Simulation summary

orthorhombic Nb5Pd (#65); SevenNet-0 (machine-learned potential); bulk elastic modulus 188 GPa
tetragonal MnCo4Fe4 (#139); MEAM (force field); lowest zone-center optical phonon frequency (negative if imaginary) 148.7 cm-1
tetragonal Ir2PtNi (#123); optB88-vdW; density of electronic states g(E) within roughly 0.2 eV on either side of the Fermi level 1.256 states/eV per atom; Fermi-surface average of v_F 3.661 10⁵ m/s
monoclinic C4H5F2NO2 (#14); HSE06+D3(BJ); calculated E_g 7.27 eV
tetragonal Ag2CuAl2 (#107); r2SCAN+rVV10; mean atomic volume 15.2 Å3/atom
tetragonal Sr2InBi5 (#139); HSE06; mean atomic volume 31.5 Å3/atom
N (P21), at 4 GPa; vdW-DF-cx; mean atomic volume 15.0 Å3/atom
cubic CsCdCl3 (#221); PBEsol; mean atomic volume 28.1 Å3/atom; vs observed: volume = 28.12 Å³/atom (diffraction)